hexagonal lanthanum oxysulphide in P-3m1, no. 164 | B3LYP | calculated least direct gap 4.74 eV
manganese selenophosphate in R-3, no. 148 | r2SCANh | calculated least direct gap 2.53 eV [experiment: band gap = 2.29 eV (295 K, optical transmission)]
Cs2PdSe8 in I41/acd, no. 142 | PBE0 | calculated least direct gap 2.92 eV
SbO2 in Pna21 | revPBE+D3 | calculated least direct gap 2.13 eV [experiment: band gap = 3.26 eV (powder, UV-vis absorption at room temperature)]
gallium monophosphide, r2SCAN-optimized structure | B3LYP | calculated least direct gap 2.99 eV [experiment: smallest direct gap = 2.78 eV (zincblende, 300 K)]
CsBa2SnS4Cl in P21/c, on the r2SCAN+rVV10 structure | G0W0 from r2SCAN | calculated least direct gap 4.51 eV
I6Pb5S2 in C2/m, no. 12, structure relaxed with r2SCAN+rVV10 | CAM-B3LYP | calculated least direct gap 4.97 eV [experiment: optical gap = 2.0 eV (single crystal, 298 K, approximate value, reflectance)]
Na2Ti2As2O in I4/mmm | HSE06 hybrid DFT | calculated least direct gap 0.57 eV
antifluorite Na2Se in Fm-3m | PBE0 | calculated least direct gap 3.63 eV
cotunnite-type tin dichloride in Pnma, no. 62, structure relaxed with r2SCAN+rVV10 | QSGW with the vertex | calculated least direct gap 5.41 eV [experiment: band gap = 3.9 eV]
disodium telluride in Fm-3m, no. 225, structure relaxed with r2SCAN+rVV10 | QSGW with the vertex | calculated least direct gap 4.18 eV
ferroelectric lithium metatantalate, r2SCAN-optimized structure | B3LYP | calculated least direct gap 5.75 eV [experiment: smallest direct gap = 4.9 eV (298 K)]